DFT results

compound, space group, case, expt., functional, theoretical E_gap [eV]
Ga3Te2Se, -, "two-dimensional (2D) nanosheet, +1.5% biaxial strain in its plane", -, PBE0@PBE, 2.65
RbPb2I5, I4/mcm, at 2 GPa, -, PBE0@PBE, 3.21
CuPt-ordered GaAlAs2, R3m, at 1.5 GPa, -, PBE0@PBE, 2.38
Zn6WO8, Fm-3m, at 6 GPa, -, r2SCAN+rVV10, 0.00
TiWO5, Pm, at 5 GPa, -, GGA-PBEsol, 1.26
Ca2ZrTiO6, Fm-3m, on the lattice of Sr2ZrTiO6, -, r2SCAN0, 4.99
NbP, I4_1md, -, "band gap 0 eV (non-centrosymmetric tetragonal, metallic, no gap)", rSCAN, 0.00
NbWC, P3m1, -1% uniaxial strain along [11-20], -, r²SCAN, 0.00
BaCaHf2O6, P4/mmm, -, -, HSE06+D3(BJ), 5.22
Rb2BiNbO6, Fm-3m, -, -, GW (G0W0 from PBE), 1.12
LaRu2Cd2B, P4/mmm, -, -, r²SCAN, 0.00
Li3PS2Se2, P2_1, -, -, PBE0@PBE, 3.50